tetragonal MoGeSi (I4mm) was studied in r2SCAN, where its near-Fermi-level density of states (DOS, window half-width ≈ 0.4 eV) equals 0.147 states/eV per atom.
Within LDA, a neutral Sb vacancy (site 4 of 5) in Al6Sb5As (Pm) (24-atom cell, from the pure elements) (remark: doubtful: it includes the strain energy of another functional's geometry) is found to have a defect formation enthalpy ΔH$_{f}$ of 3.7 eV.
When IrO2 (P42/mnm) is measured, the formation enthalpy is -241.5 kJ/mol (298 K). Within PBE, rutile-type IrO$_{2}$ is found to have a heat of formation of -0.8 eV atom⁻¹.
Within WC, the (11-20) surface of rhombohedral Zr$_{2}$CN (R-3m) (9.8 Å thick) (remark: doubtful: it includes the strain energy of another functional's geometry) is found to have a surface energy per unit area of 3.2 J/m^2.
A neutral zinc-on-tin antisite (ZnSn) in spinel Zn$_{2}$SnO$_{4}$ (Fd-3m) (simulation box of 28 atoms) was studied in HSE03, where its calculated energy separation between the highest filled and lowest empty states equals 0.000 eV.
Within PBEsol, the (11-20) surface of rhombohedral NaYS$_{2}$ (R-3m) (5.9 Å thick) is found to have a surface energy per unit area of 1.0 J/m^2.
Within MACE-MPA-0 (machine-learned potential), a neutral oxygen-site vacancy (VO) in cubic HfSnO$_{4}$ (F-43m) (24-atom supercell, referenced to the pure elements) is found to have a defect formation enthalpy ΔH$_{f}$ of 4.2 eV.
Experimentally, FeAl (Pm-3m) has an ordered moment of 0 μB (for Fe). FeAl (R-3m) was studied in PBEsol, where its near-Fermi-level density of states (DOS, window half-width ≈ 0.4 eV) equals 1.066 states/eV per atom, its spin polarisation in the vicinity of the Fermi level equals -62.55 %, its maximum local spin moment equals 0.721 μ_B, its Drude plasma energy ħω_p averaged over directions equals 5.917 eV, its Drude plasma frequency for light polarized in the basal plane equals 5.919 eV and its Drude plasma frequency for light polarized along c equals 5.913 eV.